Computed values

Formula & Space group & Case & experimental value & Theory & Remark & Result \\
\hline
SnGeO4 & Cmmm & - & - & HSE & - & mean atomic volume 11 Å3/atom \\
CaScTeSe & #160 & in the CaYTeSe lattice & - & r²SCAN & - & resistivity ρ at 300 K 63 μΩ·cm \\
WZrC2 & #166 & - & - & r²SCAN & - & mean atomic volume 11 Å3/atom \\
TiSiCSn & #160 & - & - & PET-OMat-S (machine-learned potential) & without LO-TO splitting & highest-frequency Γ mode without LO–TO splitting 825 cm⁻¹ \\
LaPtSi & I41md & -1% biaxial strain in the (001) plane & - & r²SCAN & - & mean atomic volume 22 Å3/atom \\
SrPb3S4 & #166 & - & - & AM05 & - & calculated minimum direct energy gap 0.836 eV \\
NaCuC2 & P4/mmm & +1% uniaxial strain along [100] & unstrained NaCuC2 (P4/mmm): c = 4.96 Å (X-ray powder diffraction) & r²SCAN & - & lattice parameter c 4.913 Å; D_calc 2.674 g/cc; mean nearest-neighbor separation 1.760 Å; shortest bond length from C to its first coordination sphere 1.245 Å; longest C–neighbour distance in the first coordination sphere 1.245 Å; ⟨ε_⊥⟩ -0.159 % \\
Mg2ZnIn & #65 & - & - & vdW-DF3-opt1 & - & mean atomic volume 20 Å3/atom \\
Hf3SiC & #221 & - & - & BEEF-vdW & - & E_f -0.4 eV atom⁻¹ \\
Zn2Hg4Se3S3 & #1 & - & - & PET-OMAD-S (machine-learned potential) & - & compression modulus 59 GPa \\
InGaPSb & #25 & in the InGaAsSb lattice & - & r²SCAN & - & mean nearest-neighbor separation 2.616 Å; average nearest-neighbor distance at the 4-coordinate P site 2.536 Å \\
Ba2Mg2Sb2O & P63/mmc & - & - & PET-OMat-S (machine-learned potential) & - & G_Hill 23.43 GPa; modulus of elasticity (Hill average) 58.64 GPa; C11 69.89 GPa; C12 33.06 GPa; C13 22.10 GPa; C33 62.20 GPa \\
AgCuZnSiSe4 & I-4 & - & - & PET-OMat-S (machine-learned potential) & - & mean atomic volume 23 Å3/atom \\
Sc2InAlN4 & #12 & under uniaxial strain of -1.6% in the [100] direction & - & r²SCAN & - & frequency of the lowest Γ-point optical mode (negative values denote imaginary frequencies) 162.4 cm⁻¹ \\
CdZn3O4 & #115 & - & CdZn3O4 (alloy, P63mc): band gap = 2.46 eV (film, near-band-edge luminescence) & B3LYP & - & calculated bandgap 2.2 eV \\
CdIn2GeSbAs3 & #8 & - & - & GGA-PBEsol & - & D_calc 5.635 g/cc; mean nearest-neighbor separation 2.543 Å; unit-cell edge length a 8.668 Å; unit-cell parameter b 8.663 Å; lattice parameter c 7.346 Å; β (conventional cell) 125.6 ° \\